Simulation summary

B8 beryllium telluride
functional: MACE-MPA-0 (machine-learned potential)
cell volume per atom: 18.9 Å³ per atom

magnesium scandium selenide in I$\bar{4}$2m, No. 121
functional: PBEsol
cell volume per atom: 28.3 Å³ per atom

YAt$_3$ in Cmcm, No. 63
functional: PET-MAD-S 1.6+D3(BJ) (machine-learned potential)
cell volume per atom: 39.0 Å³ per atom

Li2SrSe2 in P-3m1
functional: WC
cell volume per atom: 22.9 Å³ per atom

dizirconium silicide in P6$_3$/mmc, No. 194
functional: PBEsol
cell volume per atom: 18.4 Å³ per atom
experimental value: Zr2Si (I4/mcm): volume = 19.29 Å³/atom (diffraction)

V$_4$Ir in C2/m, No. 12
functional: PBEsol
cell volume per atom: 13.1 Å³ per atom

HfAgCu in I4mm, No. 107
functional: BEEF-vdW
cell volume per atom: 17.3 Å³ per atom

Hf$_2$Ti$_3$Pt in R$\bar{3}$m, No. 166
functional: r2SCAN
cell volume per atom: 18.2 Å³ per atom

RuAg$_4$ in R$\bar{3}$m, No. 166
functional: PBEsol
cell volume per atom: 15.9 Å³ per atom

CuHf$_2$As$_3$ in P$\bar{4}$m2, No. 115
functional: r2SCAN+SOC
cell volume per atom: 18.0 Å³ per atom

Mg2AgGaTe4 in I-42m, +1.5% uniaxial strain along [001]
functional: HISS
cell volume per atom: 32.1 Å³ per atom

Au$_3$Cu$_5$ in Cmmm, No. 65, -2.4% (001) biaxial strain
functional: HISS+SOC
cell volume per atom: 13.8 Å³ per atom

Ti$_3$WAl$_2$ in P4/mmm, No. 123
functional: vdW-DF3-opt2
cell volume per atom: 16.0 Å³ per atom

Sr$_2$Ca$_2$Mg$_2$P$_2$BiSb in Cm, No. 8
functional: PET-OMAD-S (machine-learned potential)
cell volume per atom: 28.0 Å³ per atom

CaYIr$_3$Rh in R3m, No. 160
functional: r2SCAN+SOC
cell volume per atom: 17.8 Å³ per atom

HfIrCu in Cmcm, No. 63, -0.8% (010) biaxial strain
functional: HSE06
cell volume per atom: 16.1 Å³ per atom